Ta2MoLi in Fm-3m, on the lattice of Ta2MoZn by r2SCAN meta-GGA → N(EF) 0.764 states/eV per atom
Zr2OsCu in P4/mmm, -1.6% uniaxial strain along [110] by SevenNet-l3i5 (machine-learned potential) (remark: doubtful: it relaxed to a cell whose proportions differ from the given one's by over 8%) → strain energy 1.687 meV per atom, uniaxial stress σ (positive in tension) -1.899 GPa
Ga3Al2As3Bi2 in R3m by MACE-MPA-0 (machine-learned potential) → formation energy from the elements -0.15 eV per atom
Ca2PdO3 in Immm by DFT (PBE) → calculated density 4.794 g/cc, average distance from each atom to its closest neighbor 2.100 angstrom, unit-cell parameter a 3.335 angstrom, unit-cell edge length b 3.953 angstrom, lattice constant c 12.32 angstrom, average distance from the Ca site to its 7 nearest neighbors 2.518 angstrom
Mg3Hg2ZnSe6 in P3m1 by PET-OMAD-S (machine-learned potential) → minimum optical phonon frequency ω_min at the Γ point (imaginary modes negative) 15.11 cm⁻¹
C5SnN8 in I-4, at 9 GPa by DFT (PBEsol) → unit-cell parameter a 6.446 angstrom, lattice constant c 5.527 angstrom, calculated density 4.206 g/cc, average distance from each atom to its closest neighbor 1.381 angstrom, shortest bond length from Sn to its first coordination sphere 2.014 angstrom, longest center-to-vertex distance in the Sn coordination polyhedron 2.014 angstrom
TiGe in P4/nmm by MACE-MPA-0 (machine-learned potential) → formation energy from the elements -0.43 eV per atom
Sc8InGaAl2N12 in P-1, -4.5% isotropic strain within the (001) plane by DFT (PBE) (remark: without LO-TO splitting) → highest phonon wavenumber at q = 0 (without LO–TO splitting) 747 cm⁻¹
Mg2OsH6 in Fm-3m, +3% biaxial strain in the (111) plane, other dimensions held by GW (G0W0 from PBE) → computed energy gap 4.54 eV
PbSe in I4/mmm by GFN1-xTB (tight binding) → volume 26.0 Å3/atom; vs measured: PbSe (Fm-3m): volume = 28.45 Å³/atom (120 K, diffraction)
Cu2MnF8 in P21/c by r2SCAN meta-GGA → largest local magnetic moment (spin contribution) 2.930 μB
CdZnF4 in Cmmm by GW (G0W0 from PBE) → computed energy gap 6.06 eV
rock-salt LuTe by DFT (PBEsol) → electronic DOS in a window of about ±0.2 eV centered on the Fermi energy 0.545 states/eV per atom, ⟨vF⟩ 8.215 10⁵ m/s, isotropic shear modulus μ (Hill approximation) 21.42 GPa, Young's modulus E in the Hill approximation 58.69 GPa, elastic stiffness constant C11 194.0 GPa, elastic stiffness constant C12 15.90 GPa
MnNiZn2Te4 in Pmm2 by DFT (PBE) (remark: doubtful) → formation energy from the elements -0.23 eV per atom
CdI2, sheet by DFT-LDA → computed direct gap Eg,dir 2.567 eV
Mn2SnTiO6 in R3 by DFT-LDA → hole effective mass mh* harmonically averaged over directions 1.374 m_e, largest local magnetic moment (spin contribution) 4.361 μB
Pd3Au3Sb2 in R-3m by MACE-MPA-0 (machine-learned potential) → minimum optical phonon frequency ω_min at the Γ point (imaginary modes negative) 30.11 cm⁻¹
ordered W0.5Mo0.5O3 in P4mm, +2% isotropic strain within the (001) plane by HSE06@PBE → computed energy gap 1.77 eV
CaSrSn2O6 in P4/mmm, at p = 4 GPa by PET-OMAD-S (machine-learned potential) → minimum optical phonon frequency ω_min at the Γ point (imaginary modes negative) -213.8 cm⁻¹
TaCo2Ag in Fm-3m, on the lattice of TaRu2Ag by SCAN → net magnetization 0.85 μ_B/atom
Nd2Co19Si3 in C2/m by DFT (PBE) → formation energy from the elements -0.22 eV per atom
perovskite KMgH3, +1.5% isotropic strain within the (001) plane by PBE+D3 → strain energy 1.338 meV per atom, half-trace of the in-plane stress tensor (compression negative) 1.070 GPa
Cs2CuInBr6 in I4/mmm, -0.75% isotropic strain within the (110) plane by PET-OMat-S (machine-learned potential) → strain energy 0.365 meV per atom, half-trace of the in-plane stress tensor (compression negative) -0.226 GPa
InBAlN3 in P21, -2.4% [010] uniaxial strain by HSE06@PBE → computed direct gap Eg,dir 3.761 eV
Sr2HfMnO6 in P4/mmm, -1.2% biaxial strain in the (001) plane by DFT (PBEsol) (remark: not the ground state) → unit-cell parameter a 3.940 angstrom, lattice constant c 7.840 angstrom, calculated density 6.884 g/cc, average distance from each atom to its closest neighbor 2.076 angstrom, shortest bond length from Hf to its first coordination sphere 1.970 angstrom, longest center-to-vertex distance in the Hf coordination polyhedron 2.075 angstrom
RuNiSi2 in P4/mmm by r2SCAN meta-GGA → electronic DOS in a window of about ±0.2 eV centered on the Fermi energy 0.291 states/eV per atom, ⟨vF⟩ 5.199 10⁵ m/s
PdNi in R-3m, +1.5% isotropic strain within the (0001) plane by AM05 → computed energy gap 0.00 eV
Cs2SnI6 in Fm-3m, -2% isotropic strain within the (001) plane by DFT (PBEsol) → volume 42.1 Å3/atom; vs measured: unstrained Cs2SnI6 (Fm-3m): volume = 43.67 Å³/atom (293 K, diffraction)
In2Ga2PSbAs2 in C2 by PET-OMAD-S (machine-learned potential) → formation energy from the elements -0.21 eV per atom
B2 RuAl in Pm-3m, +1.2% isotropic strain within the (001) plane by MACE-MPA-0 (machine-learned potential) → minimum optical phonon frequency ω_min at the Γ point (imaginary modes negative) 272.1 cm⁻¹
ordered InCl0.25I0.75 in P3m1 by MACE-MPA-0+D3(BJ) (machine-learned potential) → volume 37.5 Å3/atom
MgCdZn2O4 in P3m1, (11-20)-plane biaxial strain: +2.25%, cell clamped out of plane by SevenNet-l3i5 (machine-learned potential) → strain energy 10.56 meV per atom, half-trace of the in-plane stress tensor (compression negative) 5.391 GPa